Calculated properties

compound	space group	system	method	remark	result	experiment
HfTi4N5	I4/mmm	Zr substituting for Hf, 1 in 5	DFT-r2SCAN	-	DOS near EF (about ±0.4 eV) 0.412 states/eV per atom	-
CsRb2ScF6	Fm-3m, cubic	-	rSCAN	doubtful: it includes the strain energy of another functional's geometry	mixing energy relative to Cs3ScF6 and Rb3ScF6 in the Fm-3m structure 52.95 meV atom⁻¹	-
Sn5SSe4(100)	C2/m, monoclinic	18.1 Å thin film	DFT (LDA)	doubtful: it includes the strain energy of another functional's geometry	surface energy 0.47 J m-2	-
pyrite-type MgO2	-	Si_Mg center, 1 out of 8	DFT-PBEsol	-	theoretical maximum gap around the Fermi energy 2.009 eV; theoretical gap between the highest occupied and lowest unoccupied levels 2.009 eV	MgO2 (Pa-3): optical gap = 4.41 eV (nanostructure, UV-Vis absorption)
LaAlGe2	Cmcm, orthorhombic	-	r2SCAN+SOC	-	DOS near EF (about ±0.2 eV) 0.344 states/eV per atom	-
Bi2O2Se(100)	C2/c, monoclinic	16.5 Å thin film	DFT-r2SCAN	-	VBM depth below vacuum 4.61 eV	Bi2O2Se (I4/mmm): ionisation energy = 5.1 eV (n-type, valence band level)
SrPd2InSi(100)	P4/nmm, tetragonal	6.5 Å thin film	DFT-HSE06	-	work function 3.65 eV	-
RbSc5Te2Se6	Cm, monoclinic	-	DFT-HSE06	-	theoretical band gap 1.43 eV	-
Ag5BiTe6(010)	C2/m, monoclinic	18.6 Å thin film	r2SCAN+SOC	doubtful: it includes the strain energy of another functional's geometry	surface energy 0.41 J m-2	-
Ru2CoCu	P-6m2, hexagonal	-	PET-OMat-S (machine-learned potential)	without LO-TO splitting	highest optical phonon frequency at Γ 283 cm^-1	-
Ba2Zr3O8	C2/m, monoclinic	neutral V_Ba center, 26-atom supercell, elemental reference states	DFT-HSE06	doubtful: it includes the strain energy of another functional's geometry	formation enthalpy 9.87 eV	-
AcAt3	-	(0001) film, about 12 Å thick, with Cl for the outermost At	DFT-HSE06	-	theoretical band gap 2.78 eV	-
Zr3CuAl3Si2(10-10)	P-62m, hexagonal	5.8 Å thin film	PET-MAD-S 1.6 (machine-learned potential)	-	surface energy 1.80 J m-2	-
Au2ZnAl2	Pmmn	(010) surface, 10.8 Å film	DFT-r2SCAN	-	surface energy 1.05 J m-2	-
PuB2C	R-3m	-	DFT-PBEsol	-	formation enthalpy -0.48 eV/atom	-
Mg7ZnO8	Cm, monoclinic	-	DFT-HSE06	-	a-axis length 21.11 Å; b 3.279 Å; c 5.672 Å	-